intermetallic Fe$_{3}$Co$_{2}$, (0001) surface slab, parent-cubic {111} orientation, with a thickness of about 8 Å; DFT-r2SCAN; net spin moment: 2.5 Bohr magnetons per atom
PbSiGe$_{2}$ (Pmn2$_{1}$); r2SCAN+SOC (remark: doubtful: it includes the strain energy of another functional's geometry); ΔE$_{f}$: 0.2 eV per atom
WMo2 (Fmmm), (001) surface, 20.0 Å film; DFT-PBEsol; average nearest-neighbor distance: 2.685 Å; extent of the slab's atomic coordinates along the surface normal: 17.60 Å; separation of the closest pair of atoms: 2.646 Å
Co2InSb (C2/m), (100) surface, 12.1 Å film; DFT-PBE; theoretical VBM–CBM gap: 0.0 eV
lithium silver chloride LiAgCl$_{2}$ (R3m), (11$\bar{2}$0) facet, d$_{slab}$ = 8.0 Å; DFT-r2SCAN (remark: doubtful: it includes the strain energy of another functional's geometry); surface formation energy: 0.2 J m-2
rock-salt GaAs (Fm-3m); GFN1-xTB (tight binding); average volume per atom: 20 Å3/atom; vs experiment: GaAs (F-43m): volume = 22.59 Å³/atom (diffraction)
Ca$_{2}$NI (11$\bar{2}$0) surface (R$\bar{3}$m), d$_{slab}$ = 7.5 Å; DFT-PBEsol; E$_{vac}$ − E$_{CBM}$: 2.1 eV
cobalt platinum silicide CoPtSi$_{2}$ (Pmc2$_{1}$), Mn$_\text{Co}$, on 1 of 8 sublattice sites; DFT-PBE; D(E) averaged from about 0.4 eV below to about 0.4 eV above E$_{F}$: 0.302 states/eV per atom; electron spin polarization in an energy window around E$_{F}$: -10.04 %; M$_{tot}$ per cell: 1.065 μ_B; maximum site-projected spin moment: 0.984 μ_B
ruthenium nickel silicide RuNiSi$_{4}$ (C2/m), (100) facet, d$_{slab}$ = 18.8 Å; DFT-PBE; D(E) averaged from about 0.2 eV below to about 0.2 eV above E$_{F}$: 0.344 states/eV per atom
NbMoCN (P3m1); PET-MAD-S 1.6 (machine-learned potential); elastic stiffness c44: 142.7 GPa; isotropic Poisson ratio (VRH): 0.261
scandium aluminum gallium nitride Sc$_{4}$AlGaN$_{6}$ (C2/m), (010) facet, d$_{slab}$ = 4.6 Å; SevenNet-l3i5 (machine-learned potential); surface formation energy: 2.4 J m-2
Ru3Co2NiAl6 (P-3m1), (10-10) surface, 7.1 Å film; SevenNet-0 (machine-learned potential); surface formation energy: 2.3 J m-2
B2 cesium chloride; DFT-PBEsol; static ε$_{r}$: 8; vs experiment: static permittivity = 7.2 (table mostly at 300 K)
In$_{3}$Al$_{2}$As$_{4}$P (P1); DFT (LDA); electron effective mass: 0.04 m₀
zinc-blende indium bismuthide (110) surface, d$_{slab}$ = 4.8 Å; DFT-PBE; theoretical VBM–CBM gap: 0.7 eV
6H-cadmium iodide (P$\bar{3}$m1); r2SCAN+D3(BJ); theoretical VBM–CBM gap: 2.6 eV; vs experiment: CdI2 (phase not stated): band gap = 3.5 eV